Yb [P6_3/mmc]; DFT (PBE) (remark: doubtful); ρ_calc 8.399 g/cm³; mean distance to the closest neighbouring atom 3.638 Å; lattice parameter along the a axis 3.638 Å; cell length c 5.970 Å; smallest separation between any ytterbium atom and another atom 3.638 Å; vs lab value: Yb (fcc, Fm-3m): density 7.01 g/cm³ (298 K)
CoNi3Al4 [Im-3m], +1% isotropic strain within the (001) plane; DFT (PBEsol); ρ_calc 6.077 g/cm³; mean distance to the closest neighbouring atom 2.478 Å; minimum first-shell distance around Ni 2.478 Å; distance from Ni to its farthest first-shell neighbor 2.478 Å; out-of-plane strain normal to (001) -1.300 %
AgH4BiO4 [P2/m]; PBE+D3(BJ); ρ_calc 5.708 g/cm³; mean distance to the closest neighbouring atom 1.267 Å; lattice parameter along the a axis 4.586 Å; length of lattice vector b 3.761 Å; cell length c 6.493 Å; angle between the a and c axes of the conventional cell 91.69 degrees
HfNbSn2Se8 [Cm]; PBE+D3(BJ); ρ_calc 6.442 g/cm³; mean distance to the closest neighbouring atom 2.649 Å; lattice parameter along the a axis 24.57 Å; length of lattice vector b 3.696 Å; cell length c 6.724 Å; angle between the a and c axes of the conventional cell 105.6 degrees
Te3MoO12 [Cmmm]; DFT (LDA); ρ_calc 5.223 g/cm³; mean distance to the closest neighbouring atom 1.878 Å; lattice parameter along the a axis 7.526 Å; length of lattice vector b 15.05 Å; cell length c 3.765 Å; mean bond length between the Te site and its 6 nearest neighbours 1.884 Å
LaBi [Fm-3m]; DFT (PBEsol); ρ_calc 8.205 g/cm³; mean distance to the closest neighbouring atom 3.277 Å; lattice parameter along the a axis 6.555 Å; mean bond length between the Bi site and its 6 nearest neighbours 3.277 Å; vs lab value: a = 6.58 Å (NaCl type)
MgO [Fm-3m]; DFT (PBEsol); ρ_calc 3.571 g/cm³; mean distance to the closest neighbouring atom 2.108 Å; lattice parameter along the a axis 4.216 Å; smallest separation between any magnesium atom and another atom 2.108 Å; vs lab value: density 3.58 g/cm³ (periclase, 298 K), a = 4.2 Å (periclase, fully sintered)
c-ZrO2; DFT (PBE); ρ_calc 6.104 g/cm³; vs lab value: density 5.89 g/cm³ (cubic, single crystal)
IrS2 [P-3m1]; PBE+D3(BJ); ρ_calc 8.466 g/cm³; mean distance to the closest neighbouring atom 2.364 Å; lattice parameter along the a axis 3.508 Å; cell length c 4.717 Å; mean bond length between the S site and its 3 nearest neighbours 2.364 Å; vs lab value: IrS2 (Pnma): density 8.43 g/cm³ (298 K)
Re3MoO12 [Cmmm]; DFT (LDA); ρ_calc 6.642 g/cm³; mean distance to the closest neighbouring atom 1.868 Å; lattice parameter along the a axis 7.509 Å; length of lattice vector b 15.03 Å; cell length c 3.751 Å; mean bond length between the Re site and its 6 nearest neighbours 1.873 Å
TaNbO5 [Pm], pressure: 12 GPa; DFT (LDA); ρ_calc 7.296 g/cm³; mean distance to the closest neighbouring atom 1.884 Å; minimum first-shell distance around Ta 1.873 Å; dilatation ΔV/V -14.00 %
cubic double perovskite Sr2FeMoO6; DFT (PBEsol); ρ_calc 5.798 g/cm³; mean distance to the closest neighbouring atom 2.103 Å; lattice parameter along the a axis 7.855 Å; mean bond length between the Fe site and its 6 nearest neighbours 2.003 Å; vs lab value: a = 7.888 Å (double perovskite); Sr2FeMoO6 (double perovskite, P4/mmm): density 5714 kg/m³
Ba3ZrSn2O9 [Cmmm]; DFT (r2SCAN); ρ_calc 6.806 g/cm³; mean distance to the closest neighbouring atom 2.239 Å; lattice parameter along the a axis 5.872 Å; length of lattice vector b 17.62 Å; cell length c 4.173 Å; mean bond length between the Sn site and its 5 nearest neighbours 2.071 Å
AlB2-type ZrB2; DFT (PBEsol); ρ_calc 6.191 g/cm³; mean distance to the closest neighbouring atom 2.058 Å; lattice parameter along the a axis 3.156 Å; cell length c 3.508 Å; mean bond length between the Zr site and its 12 nearest neighbours 2.529 Å; vs lab value: density 6.09 g/cm³ (X-ray density), a = 3.169, c = 3.532 Å (C32)
monoclinic HfO2 [P2_1/c]; DFT (PBEsol); ρ_calc 10.17 g/cm³; mean distance to the closest neighbouring atom 2.080 Å; lattice parameter along the a axis 5.104 Å; length of lattice vector b 5.188 Å; cell length c 5.265 Å; angle between the a and c axes of the conventional cell 99.62 degrees; vs lab value: density 10.108 g/cm³ (monoclinic, baddeleyite type, 298 K, X-ray density), a = 5.116, b = 5.172, c = 5.295 Å (on the paper's own axes)
PbBr2 [P6_3mc]; rev-vdW-DF2; ρ_calc 5.708 g/cm³; mean distance to the closest neighbouring atom 3.058 Å; lattice parameter along the a axis 4.424 Å; cell length c 12.60 Å; mean bond length between the Br site and its 3 nearest neighbours 3.058 Å; vs lab value: PbBr2 (Pnma): density 6.66 g/cm³
MgNbC2 [P4/mmm]; DFT (PBEsol); ρ_calc 5.276 g/cm³; mean distance to the closest neighbouring atom 2.215 Å; lattice parameter along the a axis 3.168 Å; cell length c 4.430 Å; mean bond length between the Mg site and its 6 nearest neighbours 2.232 Å
RuV2NbO8 [Cmmm]; DFT (PBEsol); ρ_calc 5.742 g/cm³; mean distance to the closest neighbouring atom 1.912 Å; lattice parameter along the a axis 6.570 Å; length of lattice vector b 6.672 Å; cell length c 5.591 Å; mean bond length between the Ru site and its 6 nearest neighbours 1.995 Å
Mg2Sb [Fm-3m]; DFT (PBEsol); ρ_calc 3.517 g/cm³; mean distance to the closest neighbouring atom 2.967 Å; lattice parameter along the a axis 6.853 Å; mean bond length between the Sb site and its 8 nearest neighbours 2.967 Å
antifluorite K2Se; DFT (r2SCAN); ρ_calc 2.300 g/cm³; mean distance to the closest neighbouring atom 3.328 Å; lattice parameter along the a axis 7.685 Å; mean bond length between the K site and its 4 nearest neighbours 3.328 Å; vs lab value: density 2.29 g/cm³ (cubic, 298 K), a = 7.68 Å (fluorite, X-ray diffraction)
CaZnF4 [I4_1/amd]; DFT (PBE); ρ_calc 4.060 g/cm³; mean distance to the closest neighbouring atom 2.263 Å; lattice parameter along the a axis 5.308 Å; cell length c 10.54 Å; mean bond length between the Ca site and its 8 nearest neighbours 2.340 Å
Y2MnNiPb2 [P-4m2]; DFT (PBEsol); ρ_calc 8.755 g/cm³; mean distance to the closest neighbouring atom 2.835 Å; lattice parameter along the a axis 4.405 Å; cell length c 6.898 Å; mean bond length between the Ni site and its 12 nearest neighbours 2.957 Å
CsLaMoO5 [P4/nmm]; DFT (PBEsol); ρ_calc 5.001 g/cm³; mean distance to the closest neighbouring atom 2.068 Å; lattice parameter along the a axis 5.853 Å; cell length c 8.680 Å; mean bond length between the Cs site and its 4 nearest neighbours 3.001 Å
NaAg4As2 [R-3m]; DFT (PBEsol); ρ_calc 7.354 g/cm³; mean distance to the closest neighbouring atom 2.712 Å; lattice parameter along the a axis 4.459 Å; cell length c 23.77 Å; mean bond length between the As site and its 10 nearest neighbours 2.904 Å